First-principles data

[MACE-MPA-0 (machine-learned potential)] IrO2 (P42/mnm), +1.5% biaxial strain in the (110) plane (remark: without LO-TO splitting): highest optical phonon frequency at Γ = 653 cm^-1 [measured: unstrained IrO2 (rutile, P42/mnm): highest zone-centre phonon = 752 cm⁻¹ (Raman scattering)]
[Stillinger-Weber (force field)] Cd₅S₂SeTe₂ (R3m, rhombohedral), -0.75% [0001] uniaxial strain: strain energy = 0.408 meV atom⁻¹, uniaxial stress (tension positive) = -0.606 GPa
[GFN1-xTB (tight binding)] W₂MoReS₈ (Pmm2, orthorhombic) (remark: doubtful: it relaxed to a cell whose proportions differ from the given one's by over 8%): V/N = 17.3 Å³/atom
[HSE] Sr2ZrTiO6 (Fm-3m): calculated energy band gap = 3.96 eV
[PBE+U] NaYMn₃O₈ (P3m1, trigonal): net magnetic moment μ = 0.69 μ_B/atom
[PBE0@PBE] LiCl (F-43m): calculated energy band gap = 7.98 eV [measured: LiCl (Fm-3m): band gap = 9.4 eV]
[SevenNet-0 (machine-learned potential)] GeSc₂Se₂Te₂ (I4̄m2, tetragonal): ΔEf = -0.96 eV/atom
[GGA-PBEsol] BaFe₂P₂I₂ (Immm, orthorhombic), +0.5% [100] uniaxial strain (remark: doubtful): electronic DOS in a window of about ±0.2 eV centered on the Fermi energy = 0.384 states/eV per atom, spin polarization around the Fermi energy = 1.00 %
[MACE-MPA-0 (machine-learned potential)] Nb₂WVO₈ (C2/m, monoclinic) (remark: not the ground state; doubtful: it relaxed to a cell whose proportions differ from the given one's by over 8%): frequency of the lowest Γ-point optical mode (negative values denote imaginary frequencies) = -111.5 cm^-1
[optB88-vdW] PtCoOSe (R3m), +2.25% uniaxial strain along [1-100] (remark: doubtful): electronic DOS in a window of about ±0.2 eV centered on the Fermi energy = 0.439 states/eV per atom
[PET-MAD-S 1.6 (machine-learned potential)] TiSi4C5 (R3m): frequency of the lowest Γ-point optical mode (negative values denote imaginary frequencies) = 121.8 cm^-1
[GGA-PBEsol] YLuSi2O7 (C2), +0.8% uniaxial strain along [001]: V/N = 12.8 Å³/atom
[PBE+U] H₂CdSnO₄ (Pm, monoclinic) (remark: doubtful): hole effective mass mh* harmonically averaged over directions = 2.061 m₀
[GGA-PBE] YIn2N3 (P-3m1): c33 = 292.4 GPa, c44 = 70.92 GPa, Voigt-Reuss-Hill Poisson ratio ν_VRH = 0.271, speed of sound (longitudinal, polycrystalline) = 6.049 km s⁻¹, transverse sound velocity vt of the polycrystalline aggregate = 3.391 km s⁻¹, Debye temperature ΘD from the average sound velocity = 470.7 K
[GGA-PBEsol] YScP₂ (P4/mmm, tetragonal): crystal density = 4.030 g/cm^3, mean nearest-neighbour distance = 2.719 Å, a-axis length = 3.852 Å, unit-cell edge length c = 5.437 Å, ⟨dNN⟩ (P site, 6-fold coordination) = 2.722 Å
[rVV10] CuGaSSe (P3m1, trigonal): calculated energy band gap = 0.00 eV [measured: CuGaSSe (I-42d): optical gap = 1.92 eV (absorption)]